Relaxed structures from a DFT study of Cr on C's site in SiC (F-43m)

They can include metastable forms and reference structures, such as a clean host or a free molecule. Learned potentials proposed many of the starting structures, and made any amorphous part.

A periodic cell (C35CrSi36, atomic moments summing to 1.6 μB), relaxed in r2SCAN with forces of up to 0.25 eV/Å left:
72
Lattice="0 -4.3567 8.7134 8.7134 0 4.3567 -4.3567 8.7134 0" pbc="T T T"
Si 0.044 0.06 0.052
C -1.169 3.307 1.071
Cr 1.894 1.91 1.91
Si 2.237 -0.2 2.226
Si -0.231 2.229 2.232
Si -2.218 4.383 2.18
Si 0.024 6.496 2.18
C 1.075 -1.162 3.303
C -1.174 1.074 3.309
C 3.3 1.068 3.284
C 1.077 3.284 3.267
C -1.09 5.434 3.268
C 3.279 5.458 3.275
C 1.1 7.613 3.267
Si -0.008 -0.002 4.337
Si 4.362 -0.008 4.352
Si 2.172 2.154 4.404
Si 6.506 2.183 4.35
Si -0.003 4.356 4.354
Si 4.348 4.354 4.351
Si -2.177 6.499 4.38
Si 2.202 6.546 4.357
C 3.271 -1.098 5.434
C 1.07 1.082 5.432
C 5.437 1.086 5.444
C -1.093 3.252 5.436
C 3.263 3.268 5.44
C 1.118 5.45 5.42
C 5.42 5.45 5.44
C -3.275 5.424 5.454
C 3.289 7.657 5.471
Si -0.011 -2.172 6.507
Si 2.182 0.014 6.499
Si 6.507 -0.003 6.543
Si -0.011 2.168 6.531
Si 4.351 2.176 6.529
Si -2.169 4.344 6.518
Si 2.171 4.355 6.528
Si 0.024 6.531 6.496
Si 4.341 6.518 6.542
C -1.044 5.423 7.542
C 1.079 -1.064 7.551
C 5.431 -1.099 7.617
C -1.094 1.069 7.609
C 3.263 1.089 7.61
C 1.079 3.263 7.614
C 5.43 3.271 7.624
C 3.252 5.435 7.62
C -3.243 3.293 7.658
Si 2.243 -2.143 8.507
Si 6.526 -2.186 8.7
Si -0.002 -0.018 8.703
Si 4.35 0.005 8.707
Si -2.172 2.146 8.711
Si 2.177 2.179 8.7
Si 6.493 2.182 8.738
Si -0.013 4.351 8.715
Si 4.344 4.355 8.713
C 5.46 -3.291 9.794
C 3.293 -1.078 9.784
C 7.605 -1.093 9.783
C 1.093 1.077 9.776
C 5.418 1.1 9.828
C -1.051 3.182 9.788
C 3.267 3.263 9.806
Si 4.402 -2.209 10.866
Si 6.523 -0.004 10.881
Si 2.184 0.066 10.868
Si 4.354 2.195 10.911
Si 2.194 4.347 10.901
C 7.641 -3.243 11.999
C 5.427 -1.093 11.968

A periodic cell (C35CrSi36, charge +4), relaxed in DD-RSH-CAM:
72
Lattice="0 -4.3567 8.7134 8.7134 0 4.3567 -4.3567 8.7134 0" pbc="T T T"
C -1.127 3.282 1.07
Cr 2.049 2.045 2.05
Si 2.21 -0.205 2.214
Si -0.206 2.214 2.217
Si -2.211 4.365 2.184
Si 0.002 6.517 2.177
C 3.247 1.109 3.246
C 1.11 3.248 3.24
C 1.065 -1.129 3.282
C -1.135 1.065 3.281
C -1.093 5.434 3.255
C 3.287 5.47 3.285
C 1.083 7.622 3.252
Si -0.01 -0.006 4.357
Si 4.365 -0.043 4.366
Si 6.52 2.17 4.36
Si -0.048 4.362 4.369
Si 4.364 4.361 4.367
Si -2.184 6.503 4.369
Si 2.159 6.531 4.351
Si 2.187 2.193 4.514
C 3.254 -1.097 5.432
C 5.421 1.085 5.427
C -1.094 3.247 5.441
C -3.276 5.429 5.442
C 1.096 5.424 5.417
C 5.436 5.447 5.443
C 1.071 1.086 5.453
C 3.284 3.286 5.471
C 3.268 7.633 5.459
Si -0.008 -2.184 6.498
Si 2.179 0.004 6.519
Si 6.5 -0.005 6.527
Si 4.362 2.174 6.548
Si -2.184 4.346 6.507
Si 2.171 4.364 6.547
Si 0.009 6.529 6.5
Si 4.343 6.507 6.534
Si -0.011 2.181 6.552
C 1.063 -1.081 7.584
C 5.436 -1.107 7.614
C -1.09 1.083 7.622
C 3.253 1.08 7.62
C -3.25 3.269 7.63
C 1.084 3.27 7.619
C 5.44 3.26 7.625
C -1.071 5.421 7.583
C 3.261 5.442 7.619
Si 2.211 -2.15 8.507
Si 6.552 -2.176 8.694
Si -0.007 -0.001 8.704
Si 4.367 0.008 8.665
Si -2.18 2.146 8.707
Si 2.178 2.191 8.696
Si 6.5 2.175 8.725
Si 0.007 4.35 8.704
Si 4.349 4.352 8.704
C 5.468 -3.277 9.787
C 3.244 -1.116 9.817
C 7.619 -1.09 9.792
C 1.083 1.098 9.782
C 5.423 1.062 9.812
C -1.076 3.233 9.778
C 3.268 3.26 9.795
Si 4.515 -2.169 10.895
Si 6.551 0.003 10.884
Si 2.189 0.154 10.893
Si 4.354 2.176 10.868
Si 2.182 4.333 10.872
C 7.629 -3.255 11.984
C 5.466 -1.072 11.994
Si 4.23 4.228 12.939

A periodic cell (C35CrSi36, charge +4, net moment 4 μB), relaxed in DD-RSH-CAM with forces of up to 0.14 eV/Å left:
72
Lattice="0 -4.3567 8.7134 8.7134 0 4.3567 -4.3567 8.7134 0" pbc="T T T"
C -1.151 3.307 1.051
Cr 1.994 1.944 1.994
Si -2.232 4.39 2.186
Si 0.033 6.497 2.185
Si 2.323 -0.357 2.327
Si -0.309 2.325 2.297
C 1.084 3.269 3.246
C 1.046 -1.158 3.305
C 3.26 1.033 3.255
C -1.138 1.067 3.291
C -1.098 5.442 3.26
C 3.279 5.457 3.272
C 1.096 7.617 3.259
Si 6.511 2.17 4.347
Si -0.016 -0.008 4.366
Si 4.388 -0.038 4.38
Si -0.034 4.379 4.372
Si 4.352 4.353 4.351
Si -2.179 6.487 4.399
Si 2.182 6.538 4.352
Si 2.157 2.196 4.477
C 3.262 -1.098 5.442
C 1.064 1.089 5.443
C 5.436 1.09 5.44
C -1.092 3.257 5.439
C 3.275 3.272 5.447
C 1.111 5.435 5.421
C 5.422 5.449 5.432
C -3.281 5.424 5.454
C 3.276 7.639 5.465
Si -0.02 -2.185 6.5
Si 2.187 0.029 6.5
Si 6.508 -0.006 6.529
Si -0.017 2.18 6.546
Si 4.359 2.179 6.538
Si -2.188 4.34 6.517
Si 2.174 4.354 6.54
Si 0.032 6.535 6.499
Si 4.33 6.501 6.531
C 1.051 -1.057 7.562
C 5.437 -1.1 7.621
C -1.099 1.078 7.61
C 3.257 1.091 7.611
C -3.251 3.274 7.639
C 1.084 3.262 7.613
C 5.434 3.268 7.622
C -1.06 5.412 7.582
C 3.255 5.434 7.617
Si 2.293 -2.044 8.405
Si 6.545 -2.183 8.693
Si -0.011 0.013 8.696
Si 4.367 0.028 8.672
Si -2.187 2.14 8.696
Si 2.182 2.191 8.696
Si 6.486 2.191 8.741
Si 0.021 4.343 8.706
Si 4.341 4.351 8.71
C 5.47 -3.287 9.788
C 3.253 -1.098 9.789
C 7.609 -1.095 9.789
C 1.089 1.086 9.775
C 5.421 1.079 9.82
C -1.055 3.2 9.763
C 3.265 3.261 9.8
Si 4.484 -2.174 10.86
Si 6.538 -0.003 10.88
Si 2.185 0.122 10.881
Si 4.35 2.187 10.882
Si 2.192 4.338 10.887
C 7.632 -3.252 11.99
C 5.444 -1.087 11.978
Si 4.296 4.298 13.009

A periodic cell (C35CrSi36, charge +3, net moment 1 μB), relaxed in DD-RSH-CAM:
72
Lattice="0 -4.3567 8.7134 8.7134 0 4.3567 -4.3567 8.7134 0" pbc="T T T"
C -1.153 3.315 1.062
Cr 1.919 1.917 1.921
Si -2.221 4.391 2.188
Si 0.034 6.506 2.187
Si 2.286 -0.291 2.288
Si -0.287 2.283 2.275
C 1.096 3.258 3.244
C 1.06 -1.151 3.313
C -1.156 1.068 3.309
C 3.256 1.088 3.251
C -1.088 5.442 3.265
C 3.281 5.464 3.28
C 1.097 7.628 3.264
Si -0.011 -0.001 4.367
Si 4.371 -0.018 4.364
Si 6.515 2.181 4.351
Si -0.018 4.364 4.363
Si 4.359 4.362 4.361
Si -2.175 6.497 4.395
Si 2.186 6.547 4.356
Si 2.182 2.192 4.451
C 3.268 -1.089 5.438
C 1.076 1.098 5.439
C 5.434 1.093 5.438
C -1.087 3.257 5.44
C 1.116 5.437 5.417
C 5.428 5.46 5.443
C 3.28 3.278 5.454
C -3.274 5.429 5.458
C 3.281 7.65 5.468
Si -0.013 -2.177 6.507
Si 2.187 0.03 6.504
Si 6.505 -0.002 6.535
Si -0.007 2.183 6.544
Si 4.362 2.182 6.543
Si -2.177 4.343 6.519
Si 2.179 4.358 6.54
Si 0.034 6.536 6.495
Si 4.337 6.517 6.54
C 5.436 -1.098 7.622
C 1.063 -1.05 7.559
C -1.092 1.084 7.615
C 3.263 1.09 7.62
C -3.246 3.285 7.647
C 1.092 3.265 7.618
C 5.438 3.273 7.628
C -1.039 5.416 7.565
C 3.259 5.44 7.623
Si 2.275 -2.084 8.427
Si 6.543 -2.178 8.7
Si -0.004 0.011 8.702
Si 4.361 0.012 8.69
Si -2.178 2.153 8.705
Si 2.187 2.19 8.705
Si 6.489 2.187 8.745
Si 0.024 4.347 8.709
Si 4.347 4.356 8.716
C 5.468 -3.277 9.797
C 3.253 -1.11 9.802
C 7.612 -1.089 9.792
C 1.098 1.086 9.786
C 5.418 1.081 9.826
C -1.045 3.206 9.777
C 3.27 3.267 9.808
Si 4.46 -2.178 10.885
Si 6.539 0.002 10.886
Si 2.192 0.1 10.89
Si 4.355 2.191 10.895
Si 2.196 4.348 10.894
C 7.639 -3.245 11.998
C 5.447 -1.078 11.983
Si 4.329 4.335 13.043

A periodic cell (C35CrSi36, charge +1, net moment 3 μB), relaxed in DD-RSH-CAM with forces of up to 0.11 eV/Å left:
72
Lattice="0 -4.3567 8.7134 8.7134 0 4.3567 -4.3567 8.7134 0" pbc="T T T"
Si 0.067 0.076 0.071
C -1.183 3.325 1.064
Cr 1.878 1.869 1.878
Si 2.24 -0.278 2.242
Si -0.275 2.237 2.227
Si -2.223 4.391 2.183
Si 0.037 6.495 2.184
C 1.063 -1.18 3.326
C -1.183 1.072 3.318
C 3.273 1.067 3.266
C 1.079 3.273 3.254
C -1.09 5.438 3.27
C 3.278 5.459 3.275
C 1.104 7.619 3.268
Si -0.014 -0.003 4.346
Si 6.508 2.184 4.347
Si 4.36 -0.018 4.351
Si 2.171 2.177 4.405
Si -0.006 4.353 4.353
Si 4.352 4.358 4.354
Si -2.179 6.493 4.394
Si 2.208 6.556 4.358
C 3.27 -1.095 5.438
C 1.072 1.096 5.424
C 5.434 1.086 5.437
C -1.093 3.256 5.438
C 3.27 3.268 5.441
C 1.123 5.448 5.412
C 5.417 5.46 5.444
C -3.274 5.418 5.465
C 3.296 7.669 5.468
Si -0.016 -2.173 6.506
Si 2.181 0.027 6.493
Si 6.506 -0.004 6.54
Si -0.011 2.173 6.532
Si 4.358 2.18 6.532
Si -2.171 4.337 6.528
Si 2.173 4.352 6.528
Si 0.034 6.53 6.494
Si 4.332 6.521 6.544
C 1.065 -1.04 7.53
C -1.028 5.418 7.542
C 5.433 -1.1 7.618
C -1.097 1.073 7.607
C 3.264 1.092 7.611
C 1.087 3.258 7.614
C 5.432 3.272 7.627
C 3.25 5.431 7.621
C -3.248 3.298 7.67
Si 2.233 -2.126 8.439
Si 6.529 -2.185 8.697
Si -0.006 -0.008 8.699
Si 4.349 0.003 8.699
Si -2.174 2.15 8.707
Si 2.183 2.181 8.704
Si 6.488 2.182 8.745
Si 0.006 4.341 8.711
Si 4.345 4.354 8.716
C 5.466 -3.29 9.799
C 3.272 -1.099 9.782
C 7.603 -1.094 9.783
C 1.101 1.071 9.781
C 5.41 1.095 9.831
C -1.03 3.172 9.783
C 3.269 3.265 9.81
Si 4.419 -2.197 10.873
Si 6.524 -0.003 10.88
Si 2.187 0.06 10.878
Si 4.357 2.201 10.917
Si 2.204 4.351 10.91
C 7.653 -3.245 12.013
C 5.431 -1.089 11.97

A periodic cell (C35CrSi36, net moment 2 μB), relaxed in DD-RSH-CAM with forces of up to 0.12 eV/Å left:
72
Lattice="0 -4.3567 8.7134 8.7134 0 4.3567 -4.3567 8.7134 0" pbc="T T T"
C -1.056 3.239 1.07
Si 0.14 2.038 2.042
Si -2.152 4.328 2.187
Si 2.175 4.386 2.197
Si -0.016 6.547 2.203
Si 2.268 -0.082 2.496
C -1.048 1.078 3.249
C 1.111 3.243 3.229
C -1.09 5.434 3.276
C 3.255 5.466 3.285
C 1.082 7.629 3.278
C 1.059 -1.15 3.374
C 3.332 1.131 3.37
Si -2.15 2.186 4.337
Si -0.003 4.323 4.334
Si 4.042 8.635 4.268
Si -0.018 0.007 4.387
Si 4.393 0.008 4.403
Si 2.182 2.22 4.373
Si 6.509 2.208 4.361
Si 4.337 4.374 4.371
Si -2.176 6.499 4.401
Si 2.133 6.507 4.369
C 1.083 1.13 5.435
C -1.092 3.269 5.448
C 1.054 5.425 5.446
C 3.266 -1.081 5.453
C 5.463 1.101 5.482
C 3.261 3.293 5.472
C -3.292 5.438 5.474
C 5.442 5.435 5.475
C 3.176 7.564 5.486
Si -0.022 -2.161 6.546
Si 4.345 -2.164 6.547
Si 2.175 0.052 6.504
Si -0.012 2.196 6.543
Si 4.356 2.198 6.548
Si -2.201 4.357 6.509
Si 6.531 0.004 6.571
Si 2.164 4.373 6.55
Si 4.351 6.536 6.559
C 5.433 -1.081 7.639
C 1.049 -0.984 7.56
C -1.111 1.121 7.633
C 3.261 1.109 7.625
C -3.303 3.274 7.646
C 1.07 3.279 7.632
C 5.451 3.272 7.631
C -1.114 5.474 7.63
C 3.253 5.454 7.642
Si 2.255 -1.87 8.622
Si 6.523 -2.158 8.723
Si -0.023 0.032 8.716
Si 4.381 0.052 8.716
Si -2.206 2.152 8.739
Si 2.165 2.19 8.716
Si 0.013 4.378 8.719
Si 4.345 4.357 8.716
Cr 1.779 -3.97 9.111
C 5.41 -3.244 9.797
C 7.597 -1.072 9.823
C 3.319 -0.985 9.832
C 1.074 1.108 9.813
C 5.458 1.134 9.804
C -1.103 3.281 9.837
C 3.248 3.277 9.801
Si 4.343 -2.151 10.905
Si 6.513 0.024 10.906
Si 4.337 2.2 10.899
Si 2.128 4.362 10.863
C 7.514 -3.23 11.92
C 5.424 -1.06 11.994

A periodic cell (C35CrSi36, charge -2), relaxed in DD-RSH-CAM with forces of up to 0.18 eV/Å left:
72
Lattice="0 -4.3567 8.7134 8.7134 0 4.3567 -4.3567 8.7134 0" pbc="T T T"
C -1.028 3.215 1.056
Si 0.249 1.925 1.927
Si -2.134 4.316 2.17
Si -0.029 6.545 2.178
Si 2.217 -0.056 2.427
C -1.012 1.063 3.22
C 1.126 3.219 3.196
C -1.083 5.422 3.275
C 3.26 5.463 3.274
C 1.074 7.616 3.268
C 1.084 -1.164 3.395
C 3.329 1.093 3.382
Si 8.482 -0.038 4.33
Si -2.118 2.168 4.322
Si 6.52 2.192 4.346
Si 0.009 4.3 4.32
Si -0.002 -0.006 4.386
Si 4.396 -0.001 4.406
Si 2.19 2.202 4.358
Si 4.343 4.372 4.363
Si -2.168 6.485 4.413
Si 2.132 6.5 4.362
C 1.09 1.128 5.427
C -1.086 3.262 5.439
C 1.06 5.409 5.434
C 3.28 -1.091 5.459
C 5.474 1.095 5.472
C 3.264 3.288 5.464
C -3.29 5.425 5.475
C 5.443 5.426 5.47
C 3.164 7.553 5.461
Si 2.187 0.057 6.494
Si -0.013 2.186 6.538
Si 4.368 2.192 6.533
Si -2.203 4.365 6.531
Si 2.163 4.368 6.546
Si -0.011 6.52 6.549
Si 4.367 6.558 6.541
Si 0 -2.187 6.578
Si 6.547 -0.005 6.552
C 5.442 -1.083 7.632
C 1.076 -0.963 7.551
C -1.115 1.115 7.632
C 3.274 1.117 7.614
C -3.275 3.265 7.635
C 1.063 3.279 7.634
C 5.463 3.264 7.625
C -1.102 5.459 7.609
C 3.259 5.452 7.631
Si 2.223 -1.934 8.645
Si 6.527 -2.168 8.728
Si -0.013 0.03 8.703
Si 4.389 0.061 8.708
Si 2.162 2.185 8.712
Si -0.03 4.394 8.74
Si 4.353 4.359 8.715
Si -2.215 2.175 8.75
Cr 1.75 -3.913 9.153
C 5.411 -3.249 9.794
C 7.61 -1.089 9.83
C 3.32 -0.963 9.794
C 1.075 1.105 9.807
C 5.477 1.13 9.794
C -1.1 3.261 9.824
C 3.251 3.27 9.795
Si 4.299 -2.181 10.874
Si 2.184 0.025 10.889
Si 6.519 0.017 10.9
Si 4.363 2.206 10.901
Si 2.124 4.358 10.861
C 7.51 -3.265 11.922
C 5.413 -1.074 11.981

A periodic cell (C35CrSi36, charge -2), relaxed in DD-RSH-CAM with forces of up to 0.10 eV/Å left:
72
Lattice="0 -4.3567 8.7134 8.7134 0 4.3567 -4.3567 8.7134 0" pbc="T T T"
C -1.049 3.235 1.064
Si 0.141 2.029 2.034
Si -2.154 4.328 2.176
Si -0.015 6.538 2.188
Si 2.251 -0.065 2.443
C -1.042 1.067 3.24
C 1.12 3.232 3.22
C -1.087 5.425 3.272
C 3.26 5.46 3.278
C 1.079 7.621 3.271
C 1.074 -1.148 3.368
C 3.33 1.113 3.362
Si -2.148 2.172 4.335
Si 0.007 4.32 4.331
Si 4.095 8.641 4.291
Si -0.005 -0.001 4.386
Si 4.394 0.002 4.402
Si 2.189 2.202 4.37
Si 6.515 2.195 4.354
Si 4.345 4.37 4.367
Si -2.17 6.496 4.4
Si 2.133 6.504 4.362
C 1.088 1.119 5.431
C -1.085 3.26 5.438
C 1.066 5.416 5.437
C 3.273 -1.088 5.454
C 5.467 1.097 5.47
C 3.264 3.285 5.464
C -3.289 5.435 5.465
C 5.441 5.428 5.468
C 3.177 7.561 5.472
Si 4.354 -2.181 6.54
Si 2.184 0.049 6.502
Si -0.007 2.185 6.536
Si 4.365 2.191 6.537
Si -2.198 4.355 6.495
Si 2.166 4.371 6.543
Si 4.362 6.544 6.545
Si -0.006 -2.177 6.555
Si 6.53 -0.001 6.554
C 5.441 -1.087 7.633
C 1.066 -0.989 7.564
C -1.107 1.112 7.628
C 3.269 1.11 7.618
C -3.296 3.256 7.62
C 1.075 3.27 7.627
C 5.457 3.266 7.628
C 3.26 5.45 7.633
C -1.098 5.464 7.611
Si 2.251 -1.91 8.638
Si 6.528 -2.169 8.724
Si -0.009 0.031 8.71
Si 4.386 0.05 8.707
Si -2.209 2.146 8.736
Si 2.165 2.18 8.716
Si 0.019 4.377 8.723
Si 4.355 4.358 8.714
Cr 1.829 -4.011 9.055
C 5.419 -3.251 9.797
C 7.609 -1.084 9.822
C 3.322 -0.986 9.819
C 1.08 1.099 9.81
C 5.464 1.12 9.797
C -1.089 3.259 9.827
C 3.251 3.271 9.794
Si 4.338 -2.165 10.892
Si 2.182 0.028 10.898
Si 6.518 0.019 10.896
Si 4.35 2.192 10.888
Si 2.13 4.356 10.861
C 7.526 -3.25 11.927
C 5.428 -1.069 11.986

A periodic cell (C35CrSi36, charge -1, net moment 1 μB), relaxed in DD-RSH-CAM with forces of up to 0.14 eV/Å left:
72
Lattice="0 -4.3567 8.7134 8.7134 0 4.3567 -4.3567 8.7134 0" pbc="T T T"
C -1.06 3.242 1.075
Si 0.13 2.036 2.04
Si -2.156 4.334 2.187
Si 2.179 4.387 2.193
Si -0.021 6.542 2.197
Si 2.272 -0.049 2.467
C 1.112 3.24 3.231
C -1.049 1.081 3.252
C -1.091 5.433 3.279
C 3.254 5.464 3.285
C 1.079 7.628 3.278
C 1.068 -1.135 3.364
C 3.335 1.13 3.378
Si -2.15 2.183 4.345
Si -0.004 4.326 4.341
Si 4.043 8.637 4.27
Si -0.015 0.011 4.389
Si 4.393 0.012 4.409
Si 2.185 2.212 4.379
Si 6.509 2.207 4.363
Si 4.335 4.374 4.373
Si -2.174 6.504 4.4
Si 2.135 6.506 4.373
C 1.082 1.127 5.441
C -1.093 3.268 5.449
C 1.058 5.424 5.446
C 3.268 -1.079 5.453
C 5.467 1.101 5.483
C 3.259 3.292 5.473
C -3.297 5.443 5.467
C 5.435 5.433 5.474
C 3.174 7.565 5.484
Si -0.021 -2.164 6.549
Si 4.343 -2.169 6.542
Si 2.179 0.048 6.507
Si -0.015 2.193 6.543
Si 4.353 2.194 6.544
Si -2.197 4.369 6.5
Si 2.165 4.376 6.549
Si 6.534 0.009 6.568
Si 4.352 6.542 6.553
C 5.434 -1.078 7.638
C 1.058 -0.994 7.573
C -1.11 1.117 7.633
C 3.262 1.109 7.625
C -3.301 3.268 7.636
C 1.069 3.28 7.634
C 5.448 3.27 7.633
C -1.111 5.472 7.617
C 3.254 5.458 7.639
Si 6.525 -2.16 8.727
Si 2.263 -1.896 8.652
Si -0.022 0.031 8.721
Si 4.38 0.058 8.719
Si -2.202 2.145 8.746
Si 2.165 2.186 8.72
Si 0.002 4.387 8.725
Si 4.34 4.363 8.718
Cr 1.775 -3.991 9.086
C 5.41 -3.243 9.796
C 7.602 -1.072 9.824
C 3.323 -0.976 9.832
C 1.075 1.105 9.815
C 5.458 1.134 9.806
C -1.1 3.271 9.835
C 3.246 3.278 9.8
Si 4.336 -2.156 10.899
Si 6.516 0.027 10.903
Si 4.335 2.198 10.897
Si 2.125 4.366 10.86
C 7.511 -3.232 11.921
C 5.424 -1.06 11.993

A periodic cell (C35CrSi36, charge +2, net moment 4 μB), relaxed in DD-RSH-CAM with forces of up to 0.11 eV/Å left:
72
Lattice="0 -4.3567 8.7134 8.7134 0 4.3567 -4.3567 8.7134 0" pbc="T T T"
C -1.074 3.258 1.076
Si 0.004 2.176 2.162
Si -2.181 4.349 2.195
Si 2.18 4.395 2.193
Si 0.007 6.524 2.203
Si 2.314 -0.13 2.485
C 1.103 3.256 3.239
C 1.056 -1.117 3.336
C -1.065 1.083 3.252
C 3.298 1.13 3.334
C -1.097 5.443 3.275
C 3.253 5.467 3.286
C 1.074 7.631 3.277
Si -0.01 4.342 4.349
Si 4.049 8.611 4.302
Si -0.017 0.014 4.395
Si 4.388 0.007 4.404
Si -2.173 2.192 4.351
Si 2.171 2.213 4.383
Si 6.5 2.204 4.364
Si 4.333 4.368 4.369
Si -2.176 6.508 4.401
Si 2.124 6.503 4.369
C 1.077 1.122 5.443
C -1.092 3.265 5.442
C 3.262 -1.077 5.454
C 5.449 1.108 5.474
C 3.255 3.288 5.462
C 1.057 5.429 5.453
C 5.43 5.438 5.469
C -3.297 5.45 5.458
C 3.164 7.563 5.49
Si 4.359 -2.157 6.537
Si 2.178 0.052 6.515
Si -0.01 2.193 6.545
Si 4.347 2.201 6.545
Si -2.194 4.362 6.465
Si 2.168 4.371 6.545
Si -0.014 -2.164 6.553
Si 6.51 0.005 6.563
Si 4.336 6.528 6.551
C 5.431 -1.075 7.645
C 1.066 -1.007 7.591
C -1.104 1.106 7.632
C 3.264 1.11 7.627
C -3.301 3.268 7.635
C 1.08 3.273 7.63
C 5.442 3.275 7.633
C -1.095 5.47 7.62
C 3.25 5.456 7.64
Si 6.531 -2.156 8.725
Si 2.277 -1.885 8.659
Si -0.012 0.032 8.718
Si 4.387 0.063 8.717
Si -2.207 2.115 8.73
Si 2.173 2.188 8.717
Si 0.057 4.38 8.715
Si 4.337 4.36 8.714
Cr -2.499 4.669 8.982
C 5.427 -3.24 9.806
C 7.609 -1.074 9.825
C 3.325 -0.979 9.836
C 1.079 1.105 9.808
C 5.461 1.129 9.81
C -1.096 3.273 9.825
C 3.25 3.279 9.808
Si 4.356 -2.145 10.899
Si 6.518 0.017 10.902
Si 4.331 2.182 10.884
Si 2.137 4.362 10.872
C 7.541 -3.237 11.956
C 5.426 -1.063 11.995

A periodic cell (C35CrSi36, charge +3, net moment 3 μB), relaxed in DD-RSH-CAM with forces of up to 0.11 eV/Å left:
72
Lattice="0 -4.3567 8.7134 8.7134 0 4.3567 -4.3567 8.7134 0" pbc="T T T"
C -1.158 3.307 1.065
Cr 1.931 1.964 1.952
Si -2.227 4.38 2.182
Si 0.034 6.498 2.182
Si 2.327 -0.332 2.316
Si -0.275 2.254 2.262
C 3.258 1.05 3.247
C 1.051 -1.148 3.295
C -1.168 1.066 3.313
C 1.082 3.278 3.258
C -1.097 5.442 3.256
C 3.281 5.466 3.276
C 1.097 7.62 3.257
Si -0.021 -0.003 4.362
Si 4.381 -0.033 4.374
Si 6.51 2.178 4.354
Si -0.026 4.369 4.358
Si 4.352 4.356 4.356
Si -2.178 6.49 4.389
Si 2.185 6.544 4.355
Si 2.159 2.192 4.453
C 3.263 -1.098 5.436
C 1.067 1.086 5.44
C 5.433 1.09 5.441
C -1.092 3.255 5.436
C 3.275 3.268 5.446
C 1.114 5.438 5.414
C 5.425 5.453 5.435
C -3.278 5.428 5.452
C 3.28 7.65 5.464
Si -0.014 -2.179 6.505
Si 2.183 0.018 6.505
Si 6.502 -0.006 6.538
Si -0.013 2.177 6.54
Si 4.355 2.177 6.54
Si -2.175 4.342 6.512
Si 2.175 4.354 6.533
Si 0.034 6.532 6.495
Si 4.332 6.508 6.529
C 1.063 -1.065 7.563
C 5.433 -1.1 7.624
C -1.095 1.075 7.612
C 3.255 1.089 7.614
C -3.248 3.286 7.643
C 1.088 3.26 7.612
C 5.431 3.267 7.625
C -1.037 5.415 7.555
C 3.255 5.437 7.617
Si 2.276 -2.107 8.441
Si 6.541 -2.181 8.697
Si -0.008 -0.005 8.704
Si 4.355 0.019 8.686
Si -2.184 2.144 8.697
Si 2.183 2.189 8.699
Si 6.486 2.183 8.742
Si 0.023 4.348 8.698
Si 4.344 4.352 8.709
C 5.466 -3.283 9.792
C 3.262 -1.096 9.79
C 7.609 -1.094 9.791
C 1.094 1.083 9.78
C 5.414 1.084 9.825
C -1.05 3.202 9.763
C 3.265 3.265 9.804
Si 4.457 -2.177 10.868
Si 6.531 -0.003 10.883
Si 2.188 0.109 10.89
Si 4.354 2.192 10.891
Si 2.194 4.347 10.89
C 7.635 -3.245 11.995
C 5.44 -1.087 11.981
Si 4.319 4.329 13.031

A periodic cell (C35CrSi36, charge +3, net moment 5 μB), relaxed in DD-RSH-CAM with forces of up to 0.14 eV/Å left:
72
Lattice="0 -4.3567 8.7134 8.7134 0 4.3567 -4.3567 8.7134 0" pbc="T T T"
C -1.159 3.311 1.059
Cr 1.862 1.862 1.862
Si -2.233 4.399 2.187
Si 0.042 6.492 2.184
Si 2.341 -0.338 2.343
Si -0.337 2.345 2.34
C 1.055 -1.157 3.31
C -1.161 1.065 3.307
C 3.272 1.063 3.267
C 1.073 3.275 3.262
C -1.093 5.443 3.268
C 3.274 5.448 3.27
C 1.098 7.618 3.265
Si 6.508 2.173 4.347
Si 2.192 6.538 4.349
Si -0.014 -0.005 4.366
Si 4.38 -0.023 4.37
Si 2.17 2.178 4.427
Si -0.018 4.371 4.375
Si 4.352 4.351 4.352
Si -2.179 6.488 4.403
C 3.268 -1.096 5.442
C 1.066 1.094 5.434
C 5.437 1.089 5.442
C -1.097 3.259 5.441
C 3.27 3.267 5.442
C 1.119 5.442 5.418
C 5.419 5.456 5.436
C -3.28 5.422 5.46
C 3.278 7.647 5.461
Si -0.02 -2.185 6.505
Si 2.186 0.038 6.492
Si 6.507 -0.006 6.531
Si -0.016 2.177 6.54
Si 4.357 2.183 6.535
Si -2.186 4.335 6.522
Si 2.177 4.351 6.533
Si 0.046 6.535 6.49
Si 4.331 6.514 6.533
C 1.057 -1.054 7.554
C 5.438 -1.098 7.616
C -1.099 1.076 7.613
C 3.264 1.09 7.612
C -3.256 3.28 7.648
C 1.085 3.26 7.612
C 5.437 3.27 7.626
C -1.044 5.411 7.56
C 3.256 5.435 7.616
Si 2.341 -2.02 8.375
Si 6.538 -2.185 8.695
Si -0.008 0.009 8.701
Si 4.372 0.021 8.688
Si -2.185 2.147 8.701
Si 2.183 2.186 8.699
Si 0.022 4.344 8.708
Si 4.341 4.353 8.711
Si 6.481 2.188 8.756
C 5.466 -3.287 9.791
C 3.274 -1.095 9.777
C 7.608 -1.096 9.788
C 1.096 1.079 9.777
C 5.42 1.086 9.829
C -1.048 3.197 9.772
C 3.268 3.261 9.804
Si 4.441 -2.196 10.873
Si 6.531 -0.008 10.885
Si 2.184 0.076 10.876
Si 4.349 2.184 10.895
Si 2.193 4.342 10.891
C 7.636 -3.254 11.998
C 5.438 -1.093 11.974
Si 4.332 4.333 13.047
